wurtzite CdSe (P63mc), on the r2SCAN+rVV10 structure by TASK => computed Eg 2.11 eV [measured: band gap 1.7 eV (bulk)]
A15 Nb₃Ge (Pm3̄n) by SCAN => longitudinal sound speed 5.51 km/s, shear wave velocity 2.59 km/s, Debye temperature 339 K [measured: longitudinal speed of sound 5.78 km/s (300 K), transverse speed of sound 2.9 km/s (300 K), Debye temperature 302 K (calorimetric, crystalline, low-temperature limit)]
W10O29 (P2/m) by r2SCAN+rVV10 => length of lattice vector a 12.043 Å, unit-cell parameter b 3.772 Å, cell parameter along the c axis 23.648 Å, β angle 94.40 deg [measured: a = 12.08, b = 3.782, c = 23.62 Å (polycrystal, powder X-ray diffraction, on the paper's own axes)]
alpha-CoI2 (P-3m1) by vdW-DF3-opt2 (remark: in its own antiferromagnetic order) => magnetization M 0.00 μ_B/atom